B2 YCd by r2SCAN -> cell volume per atom 26.1 Å³/atom [expt.: volume 25.72 Å³/atom (diffraction)]
Ag₂CdGeTe₄ (space group I-4) by r2SCAN -> density 5.85 g/cm³, decomposition energy ΔE_d (compound minus competing phases) -5 meV/atom, cohesive energy (E_coh) 2.69 eV per atom
Sc₄Ga₂O (space group I4/mmm), temperature: 300, grain: 20 by Boltzmann equation in PBEsol (remark: without scattering by electrons; metallic, and in good metals electrons carry most of the heat; the lattice part leaves out scattering by electrons, so may be too high) -> average lattice thermal conductivity at room temperature from the Boltzmann transport equation (PBEsol) 6.85 W/mK, lattice thermal conductivity along the least conductive direction at room temperature (BTE, PBEsol) 2.79 W/mK, κ_L,max/κ_L,min at room temperature from the PBEsol phonon BTE 3.18, orientation-averaged lattice thermal conductivity κ_lat including grain-boundary scattering (d = 20 nm, T = 300 K, PBEsol-BTE) 3.40 W/mK
HgCl₂ (space group Pnma), (001)-oriented surface by r²SCAN+rVV10 -> γ_surf 0.23 J m-2
ilmenite-type ZnSnO3 (space group R-3) by r2SCAN -> lattice thermal conductivity along the a axis at room temperature from the Boltzmann transport equation with r2SCAN 7.61 W/mK, b-axis κ_l at room temperature obtained by solving the BTE with the r²SCAN functional 7.61 W/mK, r2SCAN BTE lattice thermal conductivity along c at room temperature 5.94 W/mK, phonon mean free path at 50% cumulative lattice thermal conductivity at room temperature (BTE, r2SCAN) 47.2 nm, mean κ_lat at room temperature with no phonon–isotope scattering (r2SCAN phonon BTE) 7.14 W/mK, four-phonon contribution to the total scattering rate of heat-carrying phonons at room temperature (r2SCAN) 12 %
boron subarsenide (B₆As) by Boltzmann equation in r²SCAN -> fraction of the phonon thermal conductivity carried by interband tunneling at room temperature (r2SCAN BTE) 0.14 %, κ_L,max/κ_L,min at room temperature (r2SCAN, BTE) 1.21, r2SCAN BTE phonon thermal conductivity κ_ph in the direction of poorest heat conduction at room temperature 121.77 W/mK, mean phonon Γ/ω at room temperature (r2SCAN BTE) 0.18 %, avg. lattice thermal conductivity (LTC) at room temperature with the r2SCAN meta-GGA 139.2 W/mK [expt.: thermal conductivity 1.2 W/(cm K) (single crystal, 298 K)]
CsCl-type TiCo, (110)-oriented surface by r2SCAN -> γ_surf 2.30 J m-2
Cs₃Au₃P₂ (space group R-3m) by PBEsol, with HSE06's band energies -> hole mobility weighted by the density-of-states effective mass to the power 3/2 25 cm²/Vs, μ_p in the basal plane of a uniaxial (tetragonal, trigonal or hexagonal) crystal 8 cm²/Vs
Cu₂GaAlSe₂S₂ (space group C2) by B3LYP (remark: without LO-TO splitting) -> ω_max(Γ) 401 cm-1
YPt₂Au₃ (space group P-62m) by r2SCAN -> density 15.71 g/cm³, decomposition energy ΔE_d (compound minus competing phases) 111 meV/atom, cohesive energy (E_coh) 4.83 eV per atom, Fermi-level density of states 0.31 per eV per atom
Cu₂BeSnTe₄ (space group I-42m), (001)-oriented surface by r2SCAN -> γ_surf 0.38 J m-2
ScTaRu2 (space group Fm-3m), (111) surface by r2SCAN -> γ_surf 2.79 J m-2
SnAsN₃ (space group P2₁), (10-2)-oriented surface by r2SCAN (remark: may be polar) -> γ_surf 0.69 J m-2
Ag₂AlBS₄ (space group I-4) by AMSET (on r²SCAN's bands) -> μ_n (photodiode) 203.1 cm²/Vs, hole mobility in the photodiode 20.6 cm²/Vs
Re₂C (space group P6₃/mmc), (0001)-oriented surface by r2SCAN -> E_vac − E_F 5.94 eV
double perovskite Sr₂AlTaO₆ (space group Fm-3m) by r²SCAN0 -> net magnetization 0.00 μB/atom
In₃AsSe₂ (space group I4/mmm) by r²SCAN+rVV10 -> bulk modulus K 67 GPa
Al₂GeTe (space group I-42d) by DD-r²SCANH with spin-orbit coupling -> calculated band gap E_g 1.61 eV
kilchoanite (Ca₃Si₂O₇) by r2SCAN -> net magnetization 0.00 μB/atom
stannite-type Cu₂CdSiTe₄ by HSE06 with independent particles, at long wavelengths -> HSE06 independent-particle birefringence in the long-wavelength limit 0.081, n(0) (HSE06, IPA) 2.94
TaV₂C (space group P6₃/mmc) by r2SCAN -> cell volume per atom 12.7 Å³/atom
Sc₂Fe₃Al (space group P6₃/mmc), (10-12)-oriented surface by r2SCAN -> γ_surf 1.85 J m-2
NaBe₄P₃ (space group R-3m), temperature: 300 by r2SCAN -> r2SCAN BTE lattice thermal conductivity along c at room temperature 3.00 W/mK
Y₃Co₂B₂N₃ (space group I4/mmm) by r²SCAN, for the best-conducting or the mean polarisation (remark: above a zero of ε1 at 0.48 eV that is too damped to count) -> first plasmon energy E_p (best-conducting or mean polarisation) 13.04 eV